Calculated properties

r²SCANh run on Y2Te4O11 in C2/c finished: calculated min. direct gap = 4.71 eV, calculated Eg^SOC = 4.58 eV, density ρ = 5.84 g/cm^3, energy above the convex hull of competing phases = -12 meV atom⁻¹
DFT-HSE06 run on Ta2Mo2O11 in R-3m finished: calculated min. direct gap = 4.06 eV
DFT-HSE06 run on Ni2In-type calcium fluoride in P63/mmc finished: calculated min. direct gap = 8.41 eV [lab value: CaF2 (Fm-3m): smallest direct gap = 12.1 eV (far-UV reflectance)]
DFT-HSE06 run on Na2SiO3 (sodium metasilicate) in Cmc21 finished: calculated min. direct gap = 6.09 eV
DFT-HSE06 run on InAs (indium(III) arsenide) finished: calculated min. direct gap = 0.43 eV, calculated Eg^SOC = 0.30 eV [lab value: band gap = 0.36 eV (cubic, 300 K)]
DFT-HSE06 run on MgAl2GeN4 in Pmn21 finished: calculated min. direct gap = 4.85 eV, calculated Eg^SOC = 4.85 eV
DFT-HSE06 run on Mg2Sn2SbP3 in C2 finished: calculated min. direct gap = 1.54 eV
DFT-HSE06 run on ErAgO2 in R-3m (remark: 4f levels left out) finished: calculated min. direct gap = 4.36 eV
DFT-HSE06 run on AgCuAl2Te2Se2 in C2 finished: calculated min. direct gap = 1.90 eV
r²SCANh run on Hg2Ge2AsP3 in C2 finished: calculated min. direct gap = 0.59 eV, calculated Eg^SOC = 0.57 eV, density ρ = 6.48 g/cm^3, energy above the convex hull of competing phases = 16 meV atom⁻¹
DFT-HSE06 run on LiIn2PS2 in I-4m2 finished: calculated min. direct gap = 2.16 eV
DFT-HSE06 run on elpasolite Rb2KGaF6 in Fm-3m finished: calculated min. direct gap = 8.46 eV
DFT-HSE06 run on stillwellite-type barium borophosphate finished: calculated min. direct gap = 7.55 eV, calculated Eg^SOC = 7.55 eV
DFT-HSE06 run on Ca3BN3 in P4/mmm finished: calculated min. direct gap = 1.34 eV
DFT-HSE06 run on LiLa2TaO6 in P21/c finished: calculated min. direct gap = 5.67 eV, density ρ = 7.19 g/cm^3, energy above the convex hull of competing phases = 9 meV atom⁻¹
DFT-HSE06 run on Cs2HgTe in Fm-3m finished: calculated min. direct gap = 2.69 eV